MoSSe (Cm, no. 8), 2D slab, 1 layer by rSCAN (remark: doubtful) -> ionization potential 5.70 eV
TaN, thin (112̄0)-oriented layer, about 7 Å thick, with V for the outermost Ta by PBE -> work function 3.68 eV
Ag₂Li₂Cl₃Br (R3m, no. 160) by PBEsol -> volume 19.3 Å³ per atom
Zr₃Si₅C₈ (P4̄, no. 81), Sb on the Si site (site 4 of 4), 1 in 10 by PBE (remark: doubtful: it includes the strain energy of another functional's geometry) -> substitution energy 2.75 eV
(112̄0)-oriented ZnCdSe₂ surface (R3m, no. 160), 10.3 Å film by PBEsol -> mean distance to the nearest neighbour 2.460 Å, distance between the film's outermost nuclei 8.907 Å, shortest distance between two atoms 2.381 Å
B₆P₅N (P31m, no. 157) by PBE (remark: doubtful) -> mean electronic relative permittivity 8.906, long-wavelength refractive index (mean over directions) 2.984
Hf3Ge2 (P4/mbm), (100) surface, 3.5 Å film by rev-vdW-DF2 (remark: doubtful: it includes the strain energy of another functional's geometry) -> surface energy 2.35 J/m²
Mg₄CdO₅ (I4̄m2, no. 119), N on the O site (site 3 of 3), 20% N by HSEsol -> calculated gap between filled and empty levels 0.000 eV, net spin moment of the cell 1 μB, largest spin moment on one atom 0.718 μB
zinc-blende AlAs (F-43m), (110) surface, 14.1 Å film by PBEsol -> calculated band gap 0.81 eV [measured: bulk AlAs (F-43m): band gap 2.16 eV (298 K)]
C15 V₂Zr by r²SCAN -> density of states within about 0.4 eV of the Fermi level 1.828 states/eV per atom
hexagonal close-packed Tc by vdW-DF -> volume 15.0 Å³ per atom [measured: volume 14.30 Å³/atom (diffraction)]
CrPCl (P3m1), sheet, 2 layers by rev-vdW-DF2 -> mean distance to the nearest neighbour 2.353 Å, height between the outermost atoms 8.163 Å, mean spacing of the layers 5.552 Å
GaAlIn₃N₂As₃ (Cm, no. 8) by LDA -> energy of mixing from In3Al2N2As3 and In3Ga2N2As3 in the Cm structure -12.79 meV/atom
(010)-oriented BaS₂ surface (C2/c, no. 15), 4.8 Å film by PBE+D4 (remark: doubtful: it includes the strain energy of another functional's geometry) -> surface energy 0.53 J/m²
ZnAuTi₄ (C2/m, no. 12) by PW91 -> formation energy -0.27 eV per atom
(110)-oriented CuAu-type PtNi surface, 3.8 Å film by LDA -> density of states within about 0.2 eV of the Fermi level 1.770 states/eV per atom, spin polarisation near the Fermi level -58.27 %, largest spin moment on one atom 0.829 μB
ZrTa5C6 (P-3m1) by r²SCAN -> density of states within about 0.4 eV of the Fermi level 0.282 states/eV per atom
BiSbSeTe₂ (P1, no. 1), Pb on the Bi site (next to 1 Se and 5 Te), 1 in 6 by PBE+D3 (remark: doubtful: it includes the strain energy of another functional's geometry) -> substitution energy -0.01 eV
(100)-oriented TiHfO₄ surface (I4̄m2, no. 119), 5.8 Å film by PBE -> electron affinity 3.98 eV
WTaS₃Te (P3m1, no. 156), Cl on the S site (site 3 of 3), 16.7% Cl by rev-vdW-DF2 -> lattice constant a 3.321 Å, lattice constant c 12.72 Å, mean distance from the doped site to its 3 nearest neighbours 2.536 Å, change in volume per atom -0.201 %
(100)-oriented R-MnO₂ surface, 18.1 Å film by HSEsol (remark: not the ground state) -> net magnetic moment 1.00 μB per atom
SrNaAs (P6̄2m, no. 189), neutral As vacancy (next to 6 Na and 3 Sr), 27-atom cell by PBEsol -> calculated widest gap near the Fermi level 0.563 eV, calculated gap between filled and empty levels 0.000 eV
AlGa₂InO₆ (Cm, no. 8), neutral O vacancy (next to 1 Ga and 2 In), 30-atom cell by HSE06@PBE -> calculated widest gap near the Fermi level 3.676 eV, calculated gap between filled and empty levels 3.676 eV
Te₅Se₃ (Pm3̄m, no. 221) by PBEsol -> bulk modulus 66 GPa
(112̄0)-oriented AlYO₃ surface (R3̄c, no. 167), 8.0 Å film by WC -> electron affinity 2.44 eV
VScCa₂O₆ (I4/m, no. 87) by PBEsol -> formation energy -3.06 eV per atom
Al₄GaIn₂PAs₆ (Cm, no. 8) by MACE-MPA-0 (machine-learned potential) -> formation energy -0.40 eV per atom
Ru₂TaTi (P4/mmm, no. 123) by PBE -> density of states within about 0.2 eV of the Fermi level 0.760 states/eV per atom, mean Fermi velocity 3.497 10⁵ m/s
(001)-oriented rock-salt PbS surface, 14.7 Å film by PBEsol -> electron affinity 3.65 eV [measured: PbS (Fm-3m): electron affinity 4.6 eV (300 K)]
NbSiC2 (P63mc), (10-10) surface, 5.5 Å film by SevenNet-0 (machine-learned potential) -> surface energy 2.06 J/m²
WSSe (P3m1, no. 156) by PBE+D3(BJ) -> lattice constant a 3.215 Å, lattice constant c 24.93 Å
CsKPdBr4 (Pmmm) by r²SCAN -> bulk modulus 11 GPa